formula	symmetry	case	functional	remark	result	observed
F5 Li2 Mo1 O1	Cm	-	r2SCAN+rVV10	doubtful: differences from other cells or methods may come from unequal k-meshes, smearings or other settings	largest local magnetic moment (spin contribution) 0.536 Bohr magnetons	-
Ir2 K3 O6	R-3	neutral iridium-site vacancy (site 2 of 3), supercell size: 44 atoms	DFT-PBEsol	doubtful: differences from other cells or methods may come from unequal k-meshes, smearings or other settings	largest local magnetic moment (spin contribution) 0.848 Bohr magnetons	-
TiVO4	Pca21	-	DFT-HSE06	-	largest local magnetic moment (spin contribution) 0.833 Bohr magnetons	-
CoPd	P3m1	-	DFT-HSE06	-	largest local magnetic moment (spin contribution) 2.351 Bohr magnetons	CoPd (alloy, Fm-3m): ordered moment 2 μB (for Co, neutron diffuse scattering)
Co2 Cu1 F8 Sr1	Cmmm	-	PBEsol+U	-	largest local magnetic moment (spin contribution) 2.786 Bohr magnetons	-
As2 Ba1 Mn1 O8	C2/m	-	DFT-HSE06	not the ground state	largest local magnetic moment (spin contribution) 2.922 Bohr magnetons	-
Ag3 F7 Mn1	Cm	-	DFT-r2SCAN	-	largest local magnetic moment (spin contribution) 2.815 Bohr magnetons	-
Mg3 Ni1 O4	Cmmm	-	DFT-r2SCAN	-	largest local magnetic moment (spin contribution) 1.668 Bohr magnetons	-
C1 Cr1 N1 Ti1	P-1	neutral carbon antisite on the nitrogen site, supercell size: 32 atoms	DFT-r2SCAN	doubtful: the cells may differ in a second way, such as a distortion that only some of them made, so their differences needn't come from the stated change	largest local magnetic moment (spin contribution) 2.393 Bohr magnetons	-
Na2LiTlCl6	R3	neutral Na vacancy (site 1 of 2), 40-atom cell	DFT (LDA)	doubtful: the cell's symmetry or starting geometry may have kept it from a lower structure	largest local magnetic moment (spin contribution) 0.156 Bohr magnetons	-
As1 Co1 O6 Sr1	P312	(11-20) face, 4.9 Å thick	PBEsol+U	-	largest local magnetic moment (spin contribution) 1.300 Bohr magnetons	-
NaLaNiWO6	P21/m	-	r2SCAN+rVV10	-	largest local magnetic moment (spin contribution) 1.685 Bohr magnetons	-
Co1 O6 Ru1 Sr2	C2/m	neutral ruthenium-site vacancy, supercell size: 40 atoms	DFT-PBEsol	doubtful: two programs disagree under PBEsol	largest local magnetic moment (spin contribution) 1.580 Bohr magnetons	-
Hf1 O4 V1	P2/c	(010) face, 10.2 Å thick	r2SCAN+D3(BJ)-ATM	-	largest local magnetic moment (spin contribution) 0.862 Bohr magnetons	-
Bi1 Br1 Mn1 S2	C2/m	-	DFT-PBEsol	not the ground state	largest local magnetic moment (spin contribution) 4.341 Bohr magnetons	-
C2 Cr2 Hf3 N3	R3m	-	DFT-HSE06	-	largest local magnetic moment (spin contribution) 2.569 Bohr magnetons	-
Al1 Cr3 Mn2 S8	R-3m	-	r2SCAN+rVV10	-	largest local magnetic moment (spin contribution) 4.268 Bohr magnetons	-
Cr1 Cs1 Te2	R-3m	(11-20) face, 6.2 Å thick	DFT-r2SCAN	-	largest local magnetic moment (spin contribution) 3.600 Bohr magnetons	-
CrTiVSe4	P1	-	DFT-HSE06	doubtful	largest local magnetic moment (spin contribution) 3.193 Bohr magnetons	-
NiGeO3	R-3	(0001) surface, 9.1 Å film	DFT-r2SCAN	-	largest local magnetic moment (spin contribution) 1.678 Bohr magnetons	-
Co1 Cs1 F3	P63/mmc	(11-20) face, 12.5 Å thick	DFT-HSE06	-	largest local magnetic moment (spin contribution) 2.724 Bohr magnetons	-
Au1 Br4 Fr5	Fmmm	sulfur replacing bromine (site 2 of 2), 1/12 substitution	DFT-HSE06	doubtful: two programs disagree under PBEsol	largest local magnetic moment (spin contribution) 0.908 Bohr magnetons	-
NaCaCrH6	F-43m	-	vdW-DF	-	largest local magnetic moment (spin contribution) 2.729 Bohr magnetons	-
Mo1 O6 Zr2	C2/m	-	MS0	-	largest local magnetic moment (spin contribution) 1.749 Bohr magnetons	-
perovskite zinc metagermanate	Pnma	ruthenium replacing germanium, 1/8 substitution	DFT-r2SCAN	doubtful: two programs disagree under PBEsol	largest local magnetic moment (spin contribution) 1.250 Bohr magnetons	-
zircon-type EuCrO4	-	(110) face, 5.2 Å thick	DFT-PBEsol	-	largest local magnetic moment (spin contribution) 6.453 Bohr magnetons	-
Al2 O7 V2	C2/c	-	DFT-HSE06	-	largest local magnetic moment (spin contribution) 0.816 Bohr magnetons	-
MnGeO3 (manganese metagermanate)	Cmcm	-	LDA+U	not the ground state	largest local magnetic moment (spin contribution) 4.656 Bohr magnetons	MnGeO3 (orthopyroxene (enstatite type), Pbca): ordered moment 4.27 μB (for Mn, 1.1 K, second Mn sublattice, neutron diffraction)
TiCo2Al2	I4/mmm	-	DFT-PBEsol	-	largest local magnetic moment (spin contribution) 1.314 Bohr magnetons	-
Ba1 Mn1 O8 S2	R-3	-	AK13	-	largest local magnetic moment (spin contribution) 4.699 Bohr magnetons	-
Mg1 O3 V1	Cmcm	(010) face, 15.2 Å thick	DFT-PBEsol	-	largest local magnetic moment (spin contribution) 0.781 Bohr magnetons	-
Ba2 Fe1 La1 O6	Fm-3m	-	PBEsol+SOC	not the ground state	largest local magnetic moment (spin contribution) 2.387 Bohr magnetons; maximum absolute local orbital moment 0.005 Bohr magnetons	-